Calculated properties

When Ba6SbB3S12 (P21/c) (based on the r²SCAN-rVV10 crystal structure) is calculated with G0W0@HSE06, the theoretical lowest direct bandgap is 4.18 eV. When demicheleite-(Br) (BiSBr) (Pnma) (on the r2SCAN+rVV10 structure) is calculated with LC-ωPBE, the theoretical lowest direct bandgap is 7.32 eV. Experiment gives BiSBr (Pnma) a smallest direct gap of 2.03 eV (film, photothermal deflection spectroscopy). When Ca3Cr2Si3O12 (Ia-3d) is calculated with r2SCAN0, the theoretical lowest direct bandgap is 7.00 eV. When scandium aluminate perovskite is calculated with DFT (PBEsol), the theoretical lowest direct bandgap is 4.85 eV. We ran G0W0@HSE06 on sanmartinite (zinc tungstate) (with r2SCAN cell and atomic positions) and found that its theoretical lowest direct bandgap is 4.94 eV. When zinc selenide (ZnSe) is calculated with r2SCAN0, the theoretical lowest direct bandgap is 3.41 eV. In experiments on it, the band gap is 2.6 eV (cubic). When KZn4B3O9 (P2/c) is calculated with LAK, the theoretical lowest direct bandgap is 3.31 eV. We ran PBE+D3 on alpha-tellurium dioxide and found that its theoretical lowest direct bandgap is 2.99 eV. Measurements on it find a smallest direct gap of 3.79 eV (alpha-TeO2 (paratellurite), powder, diffuse reflectance spectroscopy). We ran revPBE+D3 on α-zirconium tungstate (remark: D3 may have made this false) and found that its theoretical lowest direct bandgap is 3.83 eV. In experiments on it, the band gap is 4.0 eV. We ran revPBE+D3 on KAsSe2 (Cc) and found that its theoretical lowest direct bandgap is 1.53 eV. When roquesite (copper indium sulfide) is calculated with HSEsol, the theoretical lowest direct bandgap is 1.27 eV. Measurements on it find a band gap of 1.55 eV (bulk). We ran B3LYP on Bi2Ga4O9 (Pbam) and found that its theoretical lowest direct bandgap is 4.76 eV. Experiment gives it a band gap of 2.75 eV (powder).